Computed values

Crystal & Symmetry & System & experiment & Theory & Remark & Result \\
\hline
zinc-blende CdTe & F-43m & - & bulk modulus 42 GPa (zincblende) & r2SCAN+D4 & - & bulk modulus K 42 GPa \\
Bi$_2$MnTe$_4$ & R-3m, No. 166 & - & - & BEEF-vdW, Reuss's bound, as under hydrostatic pressure & - & bulk modulus K 15 GPa \\
CaSnSiO5 & C2/c & - & volume 12.13 Å³/atom (300 K, diffraction) & PBE0 & - & volume per atom 12.3 Å3/atom \\
T′-Nd$_2$CuO$_4$ & I4/mmm, No. 139 & on the r2SCAN+U structure & - & B3LYP & 4f levels left out & calculated direct band gap 2.72 eV \\
rock-salt NaF & Fm-3m & - & electronic permittivity 1.74 & HSEsol & - & ε$_{inf}$ 1.79 \\
zircon-type ScPO$_4$ & I4$_1$/amd, No. 141 & - & - & r2SCANh & the highest of several in any direction & longitudinal optical phonon frequency at the Γ point 1224 cm-1 \\
CuSCN & Pbca, No. 61 & - & a = 6.662, b = 10.994, c = 7.224 Å (diffraction, on the paper's own axes) & LAK & - & unit cell dimension a 6.690 angstrom; length of lattice vector b 11.057 angstrom; c lattice constant 7.294 angstrom \\
NaCl-type SrSe & - & - & a = 6.232 Å (NaCl type) & MS2 & - & unit cell dimension a 6.256 angstrom \\
Tl$_2$BiP$_2$S$_7$ & C2/c, No. 15 & - & - & r²SCAN & - & cohesive energy (E$_c$) 3.28 eV/atom \\
Nb$_2$SnC MAX phase & - & - & - & r2SCAN+rVV10 & - & formation energy from the elements -0.52 eV/atom \\
LiBa4Ta3O12 & P63mc & - & volume 13.91 Å³/atom (diffraction) & r2SCAN+rVV10 & - & volume per atom 13.8 Å3/atom \\
ThOTe & P4/nmm, No. 129 & - & - & rVV10 & - & formation energy from the elements -2.72 eV/atom \\
A15 Nb$_3$Ir & - & - & volume 16.89 Å³/atom (diffraction) & HSE06+D3 & - & volume per atom 16.2 Å3/atom \\
ZrAu$_2$ & I4/mmm, No. 139 & - & a = 3.53 Å (MoSi2 type) & vdW-DF2 & - & unit cell dimension a 3.715 angstrom; c lattice constant 9.109 angstrom \\
zinc-blende BAs & - & - & volume 13.63 Å³/atom (diffraction) & optB86b-vdW & - & volume per atom 13.8 Å3/atom \\
γ-LiAlO$_2$ & - & - & a = 5.169, c = 6.268 Å (γ) & vdW-DF-cx & - & unit cell dimension a 5.189 angstrom; c lattice constant 6.306 angstrom \\
CrSi & P213 & - & - & HSE & - & spin magnetic moment of Cr 2.98 μ_B \\
zircon-type LuPO4 & I41/amd & - & bulk modulus 184 GPa (powder, high-pressure X-ray diffraction) & optB86b-vdW & - & bulk modulus K 156 GPa \\
CoGa2O4 & Imma & - & - & HSE06+D3 & - & formation energy from the elements -1.89 eV/atom \\
Cu2ZnGeSe4 & I-4 & - & Cu2ZnGeSe4 (I-42m): volume 21.73 Å³/atom (diffraction) & PBE+D3 & - & volume per atom 21.6 Å3/atom \\
Pd3Pb & Pm-3m & - & a = 4.01 Å (L1_2 (AuCu3 type)) & vdW-DF-cx & - & unit cell dimension a 4.048 angstrom \\
CoSb$_3$ & Im-3, No. 204 & - & highest zone-centre phonon 275 cm⁻¹ (skutterudite, infrared-active Fu mode, far-infrared reflection) & PET-OMAD, harmonic, on a structure that the potential relaxed and DFT didn't & without LO-TO splitting & maximum zone-center phonon frequency (no LO-TO splitting) 270 cm-1 \\
AlVTe$_2$O$_8$ & P2$_1$/c, No. 14 & - & volume 13.05 Å³/atom (298 K, diffraction) & HSE06+D3 & - & volume per atom 12.5 Å3/atom \\
rock-salt YbTe & - & - & zone-centre LO phonon 145 cm⁻¹ (IR) & revPBE & the same as without the splitting, since it is a metal in revPBE & highest zone-center phonon frequency with LO-TO splitting 103 cm-1 \\